Computed values

- tetragonal Mg$_{2}$SnCdO$_{4}$ (I4mm): PBEsol enthalpy of formation -1.77 eV atom⁻¹
- KFeTe2 (C2/c): HSE06 (remark: doubtful: the step to a band edge, which was taken from another method's bands, may not hold here) calculated lowest direct bandgap 1.450 eV
- AgCuAl (P3m1): EAM (force field) elastic stiffness coefficient c$_{44}$ 32.79 GPa, VRH Poisson's ratio 0.360, longitudinal wave velocity of the polycrystalline aggregate 4.873 km/s, aggregate shear-wave velocity V$_{S}$ 2.282 km/s, Debye temperature from elastic constants 307.6 K
- rhombohedral CdFeOS (R3m), uniaxially strained by -1.5% along [0001]: optB88-vdW (remark: doubtful: the average over energy may be far from the value at the Fermi level itself, and can even change the other way) density of electronic states g(E) within roughly 0.2 eV on either side of the Fermi level 0.696 states/eV per atom
- beta-indium(II) selenide: PET-OMAD-S+D3(BJ) (machine-learned potential) compression modulus 33 GPa [measured: InSe (phase not stated): bulk modulus = 24 GPa]
- α-quartz silicon(IV) oxide (P3$_{2}$21), uniaxially strained by +3% along [0001]: non-SCC DFTB (tight binding) V/N 12.7 Å^3/atom [measured: unstrained SiO2 (P3121): volume = 12.58 Å³/atom (diffraction)]
- rhombohedral LiV$_{2}$ZnO$_{6}$ (R3): PBE+U V/N 10.3 Å^3/atom
- cubic KSrIn$_{3}$P$_{4}$ (P$\bar{4}$3m): PBEsol polycrystalline shear modulus in the Voigt-Reuss-Hill approximation 8.60 GPa, E$_{Hill}$ 24.17 GPa, elastic stiffness coefficient c$_{11}$ 67.78 GPa, elastic stiffness coefficient c$_{12}$ 30.17 GPa, elastic stiffness coefficient c$_{44}$ 4.78 GPa
- trigonal ordered CdS$_{0.5}$Se$_{0.5}$ (P3m1), biaxially strained by -1.5% in the (11$\bar{2}$0) plane: PBEsol (remark: without LO-TO splitting) ω$_{max}$(Γ) 268 1/cm
- TaMoS3Se (P3m1), -0.8% biaxial strain in the (0001) plane: rev-vdW-DF2 density of electronic states g(E) within roughly 0.2 eV on either side of the Fermi level 0.411 states/eV per atom, strain energy E$_{s}$ 2.148 meV per atom, average in-plane stress (tensile positive) -2.046 GPa
- tetragonal YSc$_{2}$InN$_{4}$ (I4/mmm), uniaxially strained by -3% along [110]: PBE (remark: without LO-TO splitting) ω$_{max}$(Γ) 524 1/cm
- monoclinic WCr$_{3}$O$_{8}$ (Pm), biaxially strained by -0.5% in the (001) plane: MACE-MPA-0 (machine-learned potential) V/N 11.4 Å^3/atom